DFT-HSE06 run on Cu2ZnSiTe2S2 (C2) finished: electronic dielectric constant = 7.68, index of refraction (n) = 2.77, double refraction = 0.119, electronic zero-frequency reflectivity R(0) = 0.221, electronic polarizability = 28.8 Å³ per formula unit
DFT-r2SCAN run on Bi2Cu2O2SeS (P4mm) finished: electronic dielectric constant = 11.8, ionic dielectric constant = 92.2, index of refraction (n) = 3.43, double refraction = 0.233, electronic zero-frequency reflectivity R(0) = 0.301, electronic polarizability = 25.0 Å³ per formula unit
DFT-r2SCAN run on baddeleyite-type niobium oxynitride finished: electronic dielectric constant = 9.39, ionic dielectric constant = 20.4, index of refraction (n) = 3.06, double refraction = 0.316, electronic zero-frequency reflectivity R(0) = 0.258, electronic polarizability = 5.65 Å³ per formula unit
DFT-r2SCAN run on TiAs2O7 (C2/c) finished: electronic dielectric constant = 4.00, ionic dielectric constant = 13.1, index of refraction (n) = 2.00, double refraction = 0.117, electronic zero-frequency reflectivity R(0) = 0.111, electronic polarizability = 15.1 Å³ per formula unit
r²SCAN+U and HSE06 run on Ba3Hf2MoO9 (C2/m) finished: electronic dielectric constant = 4.61, ionic dielectric constant = 26.5, index of refraction (n) = 2.15, double refraction = 0.026, electronic zero-frequency reflectivity R(0) = 0.133, electronic polarizability = 27.9 Å³ per formula unit
DFT-HSE06 run on Cs3In2Br9 (P6_3/mmc) finished: electronic dielectric constant = 3.24, index of refraction (n) = 1.80, double refraction = 0.018, electronic zero-frequency reflectivity R(0) = 0.082, electronic polarizability = 49.6 Å³ per formula unit
r²SCAN and r²SCAN+rVV10 run on TaCl4 (C2/m) finished: electronic dielectric constant = 4.05, ionic dielectric constant = 2.38, index of refraction (n) = 2.01, double refraction = 0.478, electronic zero-frequency reflectivity R(0) = 0.113, electronic polarizability = 14.6 Å³ per formula unit
DFT-r2SCAN run on KZnBe3F9 (P-6c2) finished: electronic dielectric constant = 1.86, ionic dielectric constant = 2.69, index of refraction (n) = 1.36, double refraction = 0.005, electronic zero-frequency reflectivity R(0) = 0.024, electronic polarizability = 9.56 Å³ per formula unit
DFT-HSE06 run on Gd3InO6 (Cmc2_1) finished: electronic dielectric constant = 4.01, index of refraction (n) = 2.00, double refraction = 0.070, electronic zero-frequency reflectivity R(0) = 0.111, electronic polarizability = 17.2 Å³ per formula unit
r²SCAN and HSE06 run on La5Gd3O12 (P1) finished: electronic dielectric constant = 3.74, ionic dielectric constant = 12.7, index of refraction (n) = 1.93, double refraction = 0.003, electronic zero-frequency reflectivity R(0) = 0.101, electronic polarizability = 39.6 Å³ per formula unit
r²SCAN and r²SCAN+rVV10 run on HgCdS2 (Pmn2_1) finished: electronic dielectric constant = 7.10, ionic dielectric constant = 6.28, index of refraction (n) = 2.66, double refraction = 0.046, electronic zero-frequency reflectivity R(0) = 0.206, electronic polarizability = 16.2 Å³ per formula unit
DFT-HSE06 run on iodosyl trifluoride (P2_12_12_1) finished: electronic dielectric constant = 2.86, index of refraction (n) = 1.69, double refraction = 0.084, electronic zero-frequency reflectivity R(0) = 0.066, electronic polarizability = 6.76 Å³ per formula unit
DFT-HSE06 run on Hg2CdZnS4 (I-42m) finished: electronic dielectric constant = 6.36, index of refraction (n) = 2.52, double refraction = 0.018, electronic zero-frequency reflectivity R(0) = 0.187, electronic polarizability = 29.5 Å³ per formula unit
DFT-r2SCAN run on tetragonal red lead finished: electronic dielectric constant = 5.26, ionic dielectric constant = 10.4, index of refraction (n) = 2.29, double refraction = 0.030, electronic zero-frequency reflectivity R(0) = 0.154, electronic polarizability = 18.4 Å³ per formula unit; vs experiment: refractive index 2.42 (at 671 nm, mineralogical index in lithium light), size of the birefringence 0.01 (tetragonal, at 589 nm)
r²SCAN and r²SCAN+rVV10 run on BaSn3S4 (Pm) finished: electronic dielectric constant = 9.74, ionic dielectric constant = 14.6, index of refraction (n) = 3.12, double refraction = 0.353, electronic zero-frequency reflectivity R(0) = 0.265, electronic polarizability = 37.5 Å³ per formula unit
DFT-HSE06 run on AsSO5 (P-1) finished: electronic dielectric constant = 3.70, index of refraction (n) = 1.92, double refraction = 0.271, electronic zero-frequency reflectivity R(0) = 0.100, electronic polarizability = 9.67 Å³ per formula unit
DFT-r2SCAN run on AgBi2S3Cl (P2_1/m) finished: electronic dielectric constant = 10.4, index of refraction (n) = 3.22, double refraction = 0.553, electronic zero-frequency reflectivity R(0) = 0.277, electronic polarizability = 30.0 Å³ per formula unit, frequency of the highest polar LO mode = 307 cm-1
DFT-HSE06 run on half-Heusler lithium zinc arsenide finished: electronic dielectric constant = 9.66, index of refraction (n) = 3.11, double refraction = 0.000, electronic zero-frequency reflectivity R(0) = 0.263, electronic polarizability = 9.13 Å³ per formula unit
DFT-HSE06 run on tungsten dinitride (Fd-3m) finished: electronic dielectric constant = 7.58, index of refraction (n) = 2.75, double refraction = 0.000, electronic zero-frequency reflectivity R(0) = 0.218, electronic polarizability = 12.6 Å³ per formula unit
DFT-HSE06 run on Zn3V2TeO10 (P2_1/c) finished: electronic dielectric constant = 3.76, index of refraction (n) = 1.94, double refraction = 0.143, electronic zero-frequency reflectivity R(0) = 0.102, electronic polarizability = 24.8 Å³ per formula unit
r²SCAN+U and HSE06 run on Sr8V6O19 (C2) finished: electronic dielectric constant = 4.90, ionic dielectric constant = 18.7, index of refraction (n) = 2.21, double refraction = 0.063, electronic zero-frequency reflectivity R(0) = 0.143, electronic polarizability = 57.0 Å³ per formula unit
DFT-r2SCAN run on calcium borohydride borate (Cmc2_1) finished: electronic dielectric constant = 2.85, ionic dielectric constant = 4.87, index of refraction (n) = 1.69, double refraction = 0.018, electronic zero-frequency reflectivity R(0) = 0.066, electronic polarizability = 19.1 Å³ per formula unit
DFT-HSE06 run on Ba2AgCuTe2F2 (P-4m2) finished: electronic dielectric constant = 5.55, index of refraction (n) = 2.36, double refraction = 0.351, electronic zero-frequency reflectivity R(0) = 0.163, electronic polarizability = 27.8 Å³ per formula unit
DFT-HSE06 run on Lu2Si2O7 (P43212) finished: electronic dielectric constant = 3.16, index of refraction (n) = 1.78, double refraction = 0.013, electronic zero-frequency reflectivity R(0) = 0.078, electronic polarizability = 12.8 Å³ per formula unit; vs experiment: Lu2Si2O7 (C2/m): refractive index 1.74 (Ce-doped)